First-principles data

ordered In0.25Al0.75As [P3m1], (11-20) face, d_slab = 10.2 Å by HSE06 → calculated E_g^dir 2.207 eV
In3PAs2 [I-4m2] by HSE06 → calculated E_g^dir 0.685 eV [measured: In3PAs2 (alloy, F-43m): band gap 0.7 eV (0 K, transmission edge and photoluminescence)]
LiC2HO2 [P-1], (0 1 0) face, d_slab = 14.1 Å by HSE12 → calculated E_g^dir 5.212 eV
half-Heusler LuPtSb [F-43m] by r²SCAN → calculated E_g^dir 0.295 eV